Computed values

1. ZnIn₂SnAs₄ (space group I4̄2m, No. 121), cell parameters taken from ZnIn₂SnP₄: DFT-HSE06 calculated smallest direct gap 1.062 eV
2. Ba₂SH₂ (space group P3̄m1, No. 164): PET-OMAD-S (machine-learned potential) (remark: without LO-TO splitting) top optical phonon 721 cm⁻¹
3. MnHgCl₂ (space group C2/m, No. 12), under biaxial strain of +1.6% in the (010) plane: DFT-PBEsol strain normal to the (010) plane -0.485 %
4. IrPS (space group P2₁3, No. 198): DFT-HSE06 energy of formation -0.95 eV per atom
5. Hf₃ZrCN₃ (space group Pm3̄m, No. 221), under biaxial strain of -0.8% in the (110) plane: vdW-DF-cx density of states within about 0.2 eV of the Fermi level 0.276 states/eV per atom
6. fluorite-type platinum dialuminide (space group Fm3̄m, No. 225), uniaxial strain ε = -1.2% along [001]: HSE12s density of states within about 0.2 eV of the Fermi level 0.337 states/eV per atom, mean Fermi velocity 11.67 10⁵ m/s, energy relative to the unstrained cell 1.161 meV/atom, uniaxial stress, positive in tension -1.722 GPa
7. antiperovskite tetracobalt nitride, uniaxial strain ε = -2% along [111]: DFT-r2SCAN density of states within about 0.2 eV of the Fermi level 0.900 states/eV per atom, spin polarisation near the Fermi level -77.60 %, largest spin moment on one atom 2.100 μB, energy relative to the unstrained cell 2.199 meV/atom, uniaxial stress, positive in tension -4.121 GPa [experiment: Co4N (Pm-3m): ordered moment 1.75 μB (film, for Co, 17 K, polarised neutron reflectivity at 0.5 T)]
8. InAl₂N₃ (space group P3m1, No. 156): DFT-r2SCAN (remark: without LO-TO splitting) top optical phonon 844 cm⁻¹
9. CdZn₂S₃ (space group I4̄m2, No. 119): Stillinger-Weber (force field) volume 21.3 Å³ per atom
10. GaAl₂BN₄ (space group I4̄, No. 82): DFT-HSE06 calculated band gap 4.36 eV
11. cadmium carbodiimide (space group R3̄m, No. 166): MACE-MPA-0 (machine-learned potential) volume 8.8 Å³ per atom
12. Ta₅Ru (space group Cmmm, No. 65), uniaxial strain ε = +4.5% along [100]: optB88-vdW density of states within about 0.2 eV of the Fermi level 0.764 states/eV per atom
13. Ga3AlP2As2 (space group Fmm2): DFT (LDA) volume 21.2 Å³ per atom
14. LaHf₂NbO₈ (space group I4̄, No. 82): DFT-PBEsol static permittivity 35.7
15. body-centered cubic vanadium metal, uniaxial strain ε = +1.5% along [111]: DFT-HSE06 (remark: doubtful: the average over energy may be far from the value at the Fermi level itself, and can even change the other way) density of states within about 0.2 eV of the Fermi level 1.327 states/eV per atom
16. NaCuSe (space group Cmcm, No. 63): DFT-PBEsol (remark: without LO-TO splitting) top optical phonon 317 cm⁻¹
17. cubic antiperovskite Ca₃GeO: DFT-HSE06 calculated band gap 0.49 eV [experiment: Ca3GeO (Imma): optical gap 0.8 eV (from a Tauc plot for a direct gap, at room temperature, by diffuse reflectance, on a pressed powder)]
18. AlAu₂Cu₉ (space group P3̄m1, No. 164): MS-B86bl density of states within about 0.4 eV of the Fermi level 0.306 states/eV per atom
19. Hf₄Ge₄SeS₃ (space group I4mm, No. 107): HISS (remark: doubtful) calculated band gap 0.31 eV
20. SiF4 (space group I-43m), at 6 GPa: HSE06+D3 calculated band gap 10.42 eV
21. CaCdPH (space group R3̄m, No. 166): DFT-PBEsol calculated band gap 0.79 eV
22. potassium metaaluminate (space group P6₃/mmc, No. 194): MACE-MPA-0 (machine-learned potential) energy of formation -2.46 eV per atom [experiment: KAlO2 (Pbca): formation enthalpy -1141 kJ/mol (298 K)]
23. Rb2LuGaBrCl5 (space group P1): DFT-PBEsol mean electronic relative permittivity 3.289, long-wavelength refractive index (mean over directions) 1.813
24. In₄NPAs₂ (space group P3m1, No. 156), under biaxial strain of +3% in the (101̄0) plane: DFT (LDA) density of states within about 0.2 eV of the Fermi level 0.119 states/eV per atom